crystal; symmetry; case; method; remark; result; experiment
RhTe; P63/mmc; on the lattice of RhBi; r2SCAN; -; "N(E) within ~0.2 eV of EF 0.655 states/eV per atom; mean magnitude of the group velocity on the Fermi surface 5.109 10⁵ m/s"; -
ordered W0.5Mo0.5O3; #12; -; PBE; -; "max. Γ phonon freq. (computed cell) 1001 cm⁻¹; E − E(Cmm2, form 1) 59.40 meV/atom"; -
SnSi7C5Ge3; #6; (010) in-plane biaxial strain of -1.5%; PBEsol; -; "N(E) within ~0.4 eV of EF 0.203 states/eV per atom; E(ε) − E(0) 5.341 meV/atom; average in-plane stress (tensile positive) -3.670 GPa"; -
SnSi4Ge5; I-4m2; -; PBE; -; "unit-cell parameter a 4.041 Å; lattice parameter c 28.62 Å; theoretical density 4.222 g/cc; mean distance to the closest neighbouring atom 2.458 Å; shortest bond length from Ge to its first coordination sphere 2.435 Å; largest Ge–ligand distance in the first coordination shell 2.616 Å"; -
AgCuCo; #156; -; PET-OMat-S (machine-learned potential); not the ground state; cell volume per atom 13.6 Å^3/atom; -
ScYN2; #123; -; RPBE; -; cell volume per atom 13.4 Å^3/atom; -
CdPbTe2; R3m; -; LAK; -; cell volume per atom 43.6 Å^3/atom; -
ordered Ge0.25Si0.75; #6; (001) in-plane biaxial strain of -4.5%; MACE-MPA-0 (machine-learned potential); -; "E(ε) − E(0) 52.90 meV/atom; average in-plane stress (tensile positive) -9.312 GPa"; -
AlB5N3P3; #38; -; LDA; -; cell volume per atom 12.3 Å^3/atom; -
WN; P63mc; -3.6% biaxial strain in the (0001) plane, other dimensions held; PBEsol; -; "mean distance to the closest neighbouring atom 1.963 Å; shortest bond length from W to its first coordination sphere 1.963 Å; largest W–ligand distance in the first coordination shell 2.033 Å"; -
wurtzite MgO; P63mc; -; GW (G0W0 from LDA); -; computed minimum vertical band gap 6.027 eV; MgO (Fm-3m): band gap 7.77 eV (reflectance)
SrMg2Bi2; #164; at the lattice parameters of CaMg2Bi2; PBEsol; -; B0 47 GPa; -
B2NP; #156; (11-20) in-plane biaxial strain of -1%; GFN1-xTB (tight binding); without LO-TO splitting; highest-frequency Γ mode without LO–TO splitting 965 cm⁻¹; -
Li2Mn3GaO8; #166; external pressure of 16 GPa; LDA+U; -; "N(E) within ~0.4 eV of EF 0.232 states/eV per atom; spin polarization around the Fermi energy 98.01 %; maximum site-projected spin moment 3.279 μB"; -
Sn2SiGe3; #8; [010] axis strained uniaxially by +0.5%; PET-OMAD-S (machine-learned potential); -; "E(ε) − E(0) 0.141 meV/atom; axial stress under uniaxial loading (tensile positive) 0.350 GPa"; -
Sn2Ge2Se3Te; #123; -; LDA; -; formation energy per atom -0.21 eV atom⁻¹; -
half-Heusler ZrCoBi; -; -; PBE; doubtful; formation energy per atom -0.41 eV atom⁻¹; -
TiOCl (titanium(III) oxychloride); #59; biaxially strained by +3% in the (001) plane, cell otherwise fixed; LDA; -; "N(E) within ~0.2 eV of EF 0.508 states/eV per atom; average in-plane stress (tensile positive) 6.422 GPa"; -
NaFeO2 (sodium ferrite); #166; FM state; rev-vdW-DF2; -; total magnetic moment per atom 0.25 μB per atom; -
CuIn; Pm-3m; -; MACE-MPA-0 (machine-learned potential); -; total energy with respect to the Imma structure 37.53 meV/atom; -
Ga6TeS2Se3; #150; biaxially strained by -3.6% in the (0001) plane, cell otherwise fixed; PBE+D3(BJ); -; "mean distance to the closest neighbouring atom 2.410 Å; shortest bond length from Ga to its first coordination sphere 2.336 Å; largest Ga–ligand distance in the first coordination shell 2.613 Å"; -
ScInO3; #155; -; mBJ; -; hole effective mass mh* harmonically averaged over directions 1.633 mₑ; -
alpha-quartz SiO2; P3221; -; HSE06@PBE; -; computed minimum vertical band gap 7.734 eV; SiO2 (P42/mnm): optical gap 8.75 eV (single crystal, 290 K, optical absorption threshold)
TaSi3C4; #156; -; GFN1-xTB (tight binding); -; "N(E) within ~0.2 eV of EF 0.361 states/eV per atom; GH 91.01 GPa; VRH-averaged elastic modulus E 233.6 GPa; single-crystal elastic constant C11 331.1 GPa; single-crystal elastic constant C12 120.9 GPa; single-crystal elastic constant C13 86.70 GPa"; -
anatase-type zirconia; -; -; PBEsol; -; "GH 37.79 GPa; VRH-averaged elastic modulus E 106.1 GPa; total energy with respect to the P21/c structure 52.00 meV/atom; Poisson's ratio (Voigt–Reuss–Hill average) 0.404; longitudinal sound speed in the polycrystalline material 6.975 km/s"; "ZrO2 (baddeleyite, P21/c): shear modulus 97 GPa; ZrO2 (phase not stated): Young's modulus 200 GPa (ceramic, in tension), Poisson's ratio 0.3 (ceramic), longitudinal speed of sound 7020 m/s, or 7.02 km/s (ceramic, sample density 5.70 g/cm3)"
YScInN3; #107; -; MACE-MPA-0 (machine-learned potential); -; formation energy per atom -1.09 eV atom⁻¹; -
L12 MnZn3; #221; -; r2SCAN; not the ground state; total magnetic moment per atom 0.81 μB per atom; -
monoclinic indium germanate; -; [010] axis strained uniaxially by -2%; PBEsol; -; "unit-cell parameter a 6.703 Å; b-axis length 8.692 Å; lattice parameter c 4.988 Å; theoretical density 5.684 g/cc; mean distance to the closest neighbouring atom 1.820 Å; shortest bond length from In to its first coordination sphere 2.119 Å"; In2Ge2O7 (C2/m): a = 6.647, b = 8.773, c = 4.918 Å (300 K, X-ray diffraction, on the paper's own axes)
MgZn5O6; #146; (0001) in-plane biaxial strain of -2%; MACE-MPA-0 (machine-learned potential); -; "E(ε) − E(0) 6.764 meV/atom; average in-plane stress (tensile positive) -4.481 GPa"; -
ZnHgSeTe; #25; -; Stillinger-Weber (force field); without LO-TO splitting; highest-frequency Γ mode without LO–TO splitting 302 cm⁻¹; -
Ga2S2Se; P-3m1; -; PBE+D3(BJ); -; "unit-cell parameter a 3.681 Å; lattice parameter c 9.577 Å; theoretical density 4.175 g/cc; mean distance to the closest neighbouring atom 2.319 Å"; -
Y2O2Se (yttrium oxyselenide); #139; -; HSE06@PBE; -; computed minimum vertical band gap 3.627 eV; -